First-principles data

Within r2SCAN meta-GGA, SrCu2O4 (space group I41/a) is found to have an E_form of -1.5 eV per atom.

Within r2SCAN meta-GGA, the (312) facet of SrRh2P4 (space group I4/mmm) is found to have a γ_surf of 0.9 J/m^2.

The (100) facet of CdSiN2 (space group Pna21) was studied in r2SCAN meta-GGA, where its E_vac − E_VBM equals 5.2 eV.

PbCoMnF6 (space group P312) was studied in HSE06 hybrid DFT, where its theoretical energy gap equals 4.8 eV.

Within r2SCAN meta-GGA, Co3Ge2S2 (space group R-3m) is found to have a volume per atom of 14 Å^3/atom.

Within r2SCAN meta-GGA, Zn2TiSnN4 (space group Pmn21) is found to have an ε_∞ (r2SCAN) of 6.56.

Within r2SCAN meta-GGA, Ba3GeI2 (space group C2/m) is found to have a volume per atom of 45 Å^3/atom. When Ba3GeI2 (Fddd) is measured, the volume is 43.70 Å³/atom (diffraction).

BaSr3In2O6Cl2 (space group Cmm2) was studied in HSE06 hybrid DFT, where its theoretical minimum direct band gap equals 3.68 eV and its theoretical band gap including spin-orbit coupling equals 3.68 eV.

Within r2SCAN meta-GGA, Rb2ZrTe3 (space group P21/c) is found to have an E_form of -1.2 eV per atom.

TeSO6 (space group P-1) was studied in r2SCAN meta-GGA, where its theoretical energy gap equals 1.5 eV.

Within r2SCAN+rVV10, Cs2HfTe3 (space group P21/c) (elements: metals) is found to have a minimum anti-site pair energy of 1.93 eV.

Within a search for surface states (r2SCAN+rVV10), MgBe4Se2S3 (space group Imm2) (remark: may differ on a face or cut of like energy) is found to have a theoretical combined extension of occupied and unoccupied surface states into the gap of 0.08 eV, a theoretical band gap narrowing due to occupied surface states of 0.00 eV and a theoretical extension of empty surface states into the gap from the conduction band edge of 0.08 eV.